Computed values

HgCuH2O2 (space group P-4m2, #115)
functional: MS2
computed band gap E_g: 0.0 eV

alpha-MnSO4
functional: PBEsol
magnetization M: 0.8 μB/atom

Y2Ga2AlInN6 (space group P1, #1), -1.5% strain applied along the [001] axis
functional: PET-OMAD-S (machine-learned potential)
strain energy per atom: 1.207 meV per atom
uniaxial stress σ (positive in tension): -1.857 GPa

TiSi (space group Cmmm, #65), +2.25% [010]/[001] shear strain
functional: PET-OMAD-S (machine-learned potential)
frequency of the lowest Γ-point optical mode (negative values denote imaginary frequencies): 188.9 cm-1

LiPSe2 (space group Cc)
functional: PET-MAD-S 1.6 (machine-learned potential)
cell volume per atom: 22 Å³ per atom

B2NSb (space group P3m1, #156)
functional: PBEsol
mass density: 5.556 g/cm^3
average nearest-neighbor distance: 1.778 angstrom
unit cell dimension a: 3.175 angstrom
cell parameter along the c axis: 5.387 angstrom
mean bond length between the Sb site and its 4 nearest neighbours: 2.179 angstrom

RuNi3Ge2Si2 (space group Pm, #6), -1% (001) biaxial strain
functional: PBE
electronic DOS in a window of about ±0.2 eV centered on the Fermi energy: 0.277 states/eV per atom
strain energy per atom: 2.190 meV per atom
direction-averaged in-plane stress σ_ip (positive for tension): -2.709 GPa

Nb3Te4 (space group P63/m, #176), +1% (0001) biaxial strain
functional: SevenNet-l3i5 (machine-learned potential)
cell volume per atom: 27 Å³ per atom
experiment: unstrained Nb3Te4 (P63/m): volume 25.69 Å³/atom (diffraction)

IrFe2Pt (space group P4/mmm)
functional: PBEsol
magnetization M: 0.0 μB/atom

CaMgV2P4 (space group P4/mmm, #123)
functional: MACE-MPA-0 (machine-learned potential)
cell volume per atom: 17 Å³ per atom

Hf2ZrSiO8 (space group Cmm2)
functional: PBE
cell volume per atom: 12 Å³ per atom

cubic CaRuO3 (space group Pm-3m), on the lattice of SrRuO3
functional: PBE
remark: doubtful
magnetization M: 0.4 μB/atom

Co6PtNi (space group P-6m2, #187)
functional: PBEsol
unit cell dimension a: 5.031 angstrom
cell parameter along the c axis: 4.032 angstrom
mass density: 11.41 g/cm^3
average nearest-neighbor distance: 2.446 angstrom
shortest Pt–neighbor distance in the first coordination shell: 2.515 angstrom
maximum first-shell Pt–neighbour separation r_max: 2.527 angstrom

K2N2O3S3 (space group Pm, #6)
functional: revPBE
E_f: -0.6 eV/atom

Pb3Se2Te (space group Immm, #71), -2.4% strain applied along the [010] axis
functional: GLLB-SC
m_h* (harmonic average over directions): 0.139 m_e

TiGeO4 (space group Cmmm), +1.6% biaxial strain in the (001) plane
functional: GW (G₀W₀@PBE)
computed E_g^dir: 2.777 eV

Sn3S2Se4 (space group C2/m), +1.5% biaxial strain in the (100) plane
functional: PBE+D3(BJ)
strain energy per atom: 2.190 meV per atom
direction-averaged in-plane stress σ_ip (positive for tension): 1.000 GPa

Sn3SiO8 (space group Cmmm, #65), +2% strain applied along the [001] axis
functional: SevenNet-0 (machine-learned potential)
cell volume per atom: 11 Å³ per atom

Ta3Nb5C8 (space group P3m1, #156)
functional: PET-OMat-S (machine-learned potential)
single-crystal elastic constant C44: 49.59 GPa
ν (Hill average): 0.342
polycrystalline longitudinal elastic wave velocity v_l: 6.375 km/s
transverse wave speed c_T in a polycrystalline solid: 3.128 km/s
Debye temperature from elastic constants: 460.7 K

InGa2P3 (space group P3m1, #156)
functional: WC
electron effective mass m*: 0.08 m_e

FePtAs (space group P-62m, #189), -1.2% (0001) biaxial strain
functional: PBE
cell volume per atom: 15 Å³ per atom

In2GaAs3 (space group Imm2, #44), fixed In2GaSb3 cell
functional: PBEsol
compression modulus: 17 GPa

GaAlAsSb (space group R3m), +2% biaxial strain in the (10-10) plane
functional: GW (G₀W₀@PBE)
computed band gap E_g: 0.8 eV

W3MoO12 (space group Pmm2, #25), +0.8% (001) biaxial strain
functional: PBEsol
frequency of the lowest Γ-point optical mode (negative values denote imaginary frequencies): -256.4 cm-1

vacancy-ordered double perovskite K2HfCl6
functional: PET-OMat-S+D3(BJ) (machine-learned potential)
frequency of the lowest Γ-point optical mode (negative values denote imaginary frequencies): -42.50 cm-1

BiRuO3 (space group R3c)
functional: LDA
electronic DOS in a window of about ±0.2 eV centered on the Fermi energy: 0.625 states/eV per atom

Ba3GeO5 (space group I4/mcm, #140), +0.5% (001) biaxial strain
functional: PET-OMat-S (machine-learned potential)
cell volume per atom: 18 Å³ per atom

rock-salt TiN (space group Fm-3m), +0.5% uniaxial strain along [110]
functional: PBEsol
mass density: 5.515 g/cm^3
average nearest-neighbor distance: 2.101 angstrom
shortest N–neighbor distance in the first coordination shell: 2.101 angstrom
maximum first-shell N–neighbour separation r_max: 2.106 angstrom
average transverse strain: -0.122 %
experiment: unstrained TiN (Fm-3m): density 5.43 g/cm³ (theoretical (fully dense) value)

wurtzite CdS (space group P63mc, #186)
functional: LDA
computed band gap E_g: 1.0 eV
experiment: band gap 2.4 eV (greenockite)

WMoO4 (space group P-6m2, #187), -3% (0001) biaxial strain
functional: GW (G₀W₀@PBE)
computed band gap E_g: 1.9 eV

InGaSe2, free-standing 2D crystal, under an in-plane biaxial strain of -1.5%
functional: HSE06
computed E_g^dir: 2.589 eV

ScGaAl2O6 (space group R3)
functional: SevenNet-0 (machine-learned potential)
frequency of the lowest Γ-point optical mode (negative values denote imaginary frequencies): 169.0 cm-1